| Compound | Symmetry | System | Functional | Remark | Result | measured |
|---|---|---|---|---|---|---|
| Ba2TiSnO6 | P4/mmm | -0.75% biaxial strain in the (001) plane | PBEsol | - | strain normal to the (001) plane 0.513 % | - |
| TiGe2 (titanium germanide) | Immm | - | PBE | - | density of states at the Fermi level 0.601 states/eV per atom; mean Fermi velocity 5.580 10⁵ m/s | - |
| Ga2AlBP4 | Pm | - | RPBE+D3 | - | volume 18.4 Å³ per atom | - |
| ordered Sn0.25Ge0.75 | P-3m1 | +4.5% equibiaxial strain in (0001), other strain components zero | PBEsol | - | mean distance to the nearest neighbour 2.549 Å; shortest distance from Ge to its first shell of neighbours 2.487 Å; longest distance from Ge to its first shell of neighbours 2.671 Å | - |
| tetragonal AgInS2 | - | - | optB88-vdW | without LO-TO splitting | highest zone-center phonon 303 cm⁻¹ | - |
| tetragonal GeO2 | - | 6 GPa | PET-MAD-S 1.6 (machine-learned potential) | without LO-TO splitting | highest zone-center phonon 873 cm⁻¹ | GeO2 (rutile-type, P42/mnm) at ambient pressure: highest zone-centre phonon = 873 cm⁻¹ (300 K, micro-Raman spectroscopy) |
| In4Sb3I3 | P2/m | -2.25% biaxial strain in the (001) plane, other dimensions held | PBEsol | - | density of states at the Fermi level 0.304 states/eV per atom; energy relative to the unstrained cell 5.611 meV/atom; mean in-plane stress, positive in tension -1.313 GPa | - |
| intermetallic La7Ni3 | P6_3mc | +2% equibiaxial strain in (10-10), other strain components zero | PBE | - | mean distance to the nearest neighbour 2.897 Å; shortest distance from La to its first shell of neighbours 2.847 Å; longest distance from La to its first shell of neighbours 3.128 Å | - |
| CaCu5-type LaCo5 | P6/mmm | - | PBEsol | - | lattice constant a 4.926 Å; lattice constant c 3.925 Å; density 8.728 g/cm³; mean distance to the nearest neighbour 2.494 Å | a = 5.1, c = 3.968 Å (CaCu5 type), density = 8.03 g/cm³ (X-ray density) |
| FeNiHf2O6 | R3 | - | PBEsol | - | magnetic moment 0.60 μB per atom | - |
| HfTi2MoN4 | P3m1 | at 3 GPa | PET-MAD-S 1.6 (machine-learned potential) | - | volume 9.9 Å³ per atom | - |
| NaMnF3 (sodium manganese fluoride) | Pm-3m | - | PBE | - | electron effective mass 0.55 electron masses | - |
| InTaC2 (indium tantalum carbide) | P6_3mc | - | PBEsol | doubtful | static dielectric constant 20.9 | - |
| YAl2GaN4 (yttrium aluminum gallium nitride) | I4/mmm | - | PBE | - | density 5.168 g/cm³; mean distance to the nearest neighbour 2.043 Å; lattice constant a 4.554 Å; lattice constant c 8.325 Å; mean distance from the Al site to its 6 nearest neighbours 2.215 Å | - |
| Mg2GeTiO6 | Cc | - | r2SCAN | doubtful | electron effective mass 4.94 electron masses | - |
| CdZrNSb | P3m1 | - | PBE | - | theoretical band gap 0.00 eV | - |
| rhombohedral Al4C3 | - | +3% equibiaxial strain in (0001), other strain components zero | PBEsol | - | lowest optical phonon at the zone centre (negative if imaginary) 169.6 cm⁻¹; mean electronic relative permittivity 8.429; long-wavelength refractive index (mean over directions) 2.903 | unstrained Al4C3 (hexagonal, R-3m): refractive index = 2.7 (at 589 nm) |
| intermetallic Ru3Cu2NiAl6 | Cmmm | under uniaxial strain of -2.4% in the [010] direction | PET-MAD-S 1.6 (machine-learned potential) | - | volume 12.7 Å³ per atom | - |
| Fe6PtNi | P4/mmm | - | SCAN | - | density of states within about 0.2 eV of the Fermi level 0.621 states/eV per atom; spin polarisation near the Fermi level -62.34 %; largest spin moment on one atom 2.956 μB | - |
| Ba3HfTi2O9 | P4mm | - | PBE | - | hole mass (harmonic mean over directions) 1.206 m_e | - |
| intermetallic Mg4Ag3Au | Im-3m | biaxial ε_∥ = -1.5%, (001) plane | r2SCAN | doubtful: the k-mesh, or the interpolation on it, may be too coarse | energy relative to the unstrained cell 2.739 meV/atom; mean in-plane stress, positive in tension -1.074 GPa | - |
| Na2CrSiO5 | Pmmn | - | PBE+U | - | largest spin moment on one atom 2.110 μB | - |
| PbSi4C5 | R3m | - | WC | - | electron effective mass 0.37 electron masses | - |
| ordered MoS0.5SeTe0.5 | Cm | under uniaxial strain of +1.2% in the [001] direction | r²SCAN+D3(BJ) | - | hole mass (harmonic mean over directions) 1.005 m_e; energy relative to the unstrained cell 1.472 meV/atom; uniaxial stress, positive in tension 1.971 GPa | - |